[LDA] barium titanate (space group No. 38), at 9 GPa: average high-frequency dielectric constant = 6.317, n_∞ (orientational average) = 2.514; vs lab value: BaTiO3 (P4mm) at ambient pressure: electronic permittivity = 5.76 (approximate, square of visible refractive index 2.4); BaTiO3 (orthorhombic, Amm2) at ambient pressure: refractive index = 2.395 (at 589 nm, least principal value)
[PBE] NaCl-type silver chloride, strained +4.5% in shear between [001] and [110]: average high-frequency dielectric constant = 5.285, n_∞ (orientational average) = 2.299; vs lab value: unstrained AgCl (Fm-3m): electronic permittivity = 3.9, refractive index = 2.071 (at 589.3 nm)
[PBE] ScInGaN3 (space group No. 156) (remark: doubtful): average high-frequency dielectric constant = 7.511, n_∞ (orientational average) = 2.741
[PBE+D3(BJ)] B3 aluminum antimonide: average high-frequency dielectric constant = 11.65, n_∞ (orientational average) = 3.413, double refraction (n_e − n_o) = 0.000; vs lab value: electronic permittivity = 9.88 (cubic), refractive index = 3.2 (optical region)
[PBE] ordered Ga0.5Al0.5As (space group No. 31) (remark: doubtful): average high-frequency dielectric constant = 11.62, n_∞ (orientational average) = 3.409
[PBE+D3(BJ)] HfZrS3Se (space group No. 156) (remark: doubtful): average high-frequency dielectric constant = 11.16
[PBE+D3(BJ)] ordered W0.5Mo0.5Se2 (space group No. 187), +2.4% biaxial strain parallel to (0001) (remark: doubtful): average high-frequency dielectric constant = 14.03, n_∞ (orientational average) = 3.746
[PBE] K2LiSb (space group No. 63) (remark: doubtful): average high-frequency dielectric constant = 6.810, n_∞ (orientational average) = 2.610
[PBEsol] Al2Te3 (space group R3) (remark: doubtful): average high-frequency dielectric constant = 8.912, n_∞ (orientational average) = 2.985
[PBEsol] SrTiN2 (space group No. 129), at 15 GPa (remark: doubtful): average high-frequency dielectric constant = 11.76, n_∞ (orientational average) = 3.429
[PBE] wurtzite beryllium oxide (space group No. 186), strained +3.38% in shear between [0001] and [11-20]: average high-frequency dielectric constant = 3.097; vs lab value: unstrained BeO (P63mc): electronic permittivity = 3 (optical dielectric constant)
[PBE] ordered Sc0.5Ga0.5N (space group No. 166): average high-frequency dielectric constant = 8.895
[PBE] rock-salt gallium nitride (space group No. 225): average high-frequency dielectric constant = 8.668; vs lab value: GaN (P63mc): electronic permittivity = 5.3
[PBEsol] MgScGaSnN4 (space group No. 6), +2.4% biaxial strain parallel to (100) (remark: doubtful): average high-frequency dielectric constant = 6.577
[PBE+D3(BJ)] C5Si (space group P3m1), +1.5% biaxial strain in the (0001) plane: average high-frequency dielectric constant = 6.821, n_∞ (orientational average) = 2.612, double refraction (n_e − n_o) = -0.054
[PBE] tetragonal germanium dioxide, +1.5% biaxial strain parallel to (001) (remark: doubtful): average high-frequency dielectric constant = 4.628, n_∞ (orientational average) = 2.151; vs lab value: unstrained GeO2 (P42/mnm): electronic permittivity = 4.4 (along c); unstrained GeO2 (tetragonal, rutile, P42/mnm): refractive index = 2.05
[PBE+D3(BJ)] palladium(II) bromide (space group No. 15) (remark: doubtful): average high-frequency dielectric constant = 7.062, n_∞ (orientational average) = 2.657
[PBEsol] SnWO5 (space group Pm) (remark: doubtful): average high-frequency dielectric constant = 5.810
[revPBE+D3(BJ)] willemite-II silicon nitride: average high-frequency dielectric constant = 4.649; vs lab value: Si3N4 (P63/m): electronic permittivity = 4
[PBE] monoclinic sodium hydroxide, uniaxially strained by -3% along [100]: average high-frequency dielectric constant = 2.335, n_∞ (orientational average) = 1.528; vs lab value: unstrained NaOH (orthorhombic, Cmcm): refractive index = 1.47 (at 589 nm, middle principal value)
[PBEsol] ZnTe (space group F-43m), +1% biaxial strain in the (110) plane (remark: doubtful): average high-frequency dielectric constant = 9.123; vs lab value: unstrained ZnTe (F-43m): electronic permittivity = 7.28
[PBEsol] InGa2P3 (space group No. 44) (remark: doubtful): average high-frequency dielectric constant = 10.95, n_∞ (orientational average) = 3.309
[PBEsol] hexagonal gallium phosphide (remark: doubtful): average high-frequency dielectric constant = 10.37; vs lab value: GaP (zincblende, F-43m): electronic permittivity = 9.04
[PBEsol] rock-salt rubidium chloride: average high-frequency dielectric constant = 2.394, n_∞ (orientational average) = 1.547, double refraction (n_e − n_o) = 0.000; vs lab value: electronic permittivity = 2.19 (NaCl structure, square of refractive index), refractive index = 1.5016 (rock-salt, at 486 nm)